First-principles data

orthorhombic PbVO3Cl (Pnma); HSE06+D3; lattice constant a 10.025 Å; lattice constant b 5.212 Å; lattice constant c 7.143 Å [experiment: a = 10.03, b = 5.273, c = 7.173 Å (295 K, powder X-ray diffraction, on the paper's own axes)]
tetragonal YVO4 (I4_1/amd); PBE0; electronic permittivity 3.73
CsErZnSe3 (Cmcm); r²SCAN+D3; volume 29.2 Å³ per atom [experiment: volume = 29.45 Å³/atom (153 K, diffraction)]
cubic Cu3N (Pm-3m); r²SCANh; calculated least direct gap 1.44 eV [experiment: Cu3N (Pm-3m): smallest direct gap = 2.15 eV (film, direct, activated reactive evaporation)]
tetragonal Rb2Cu2TiS4 (P4_2/mcm); vdW-DF3-opt2; lattice constant a 5.562 Å; lattice constant c 13.093 Å [experiment: a = 5.605, c = 13.154 Å (153 K, X-ray diffraction)]
trigonal BiTeI (P3m1); SCAN; volume 39.5 Å³ per atom
cubic LiI; r²SCAN0 (remark: of the electrons alone, at long wavelengths); refractive index 1.92; birefringence 0.000 [experiment: refractive index = 1.96 (298 K, Eu-activated)]
tetragonal GdAg2 (I4/mmm); optB88-vdW; formation energy -0.33 eV per atom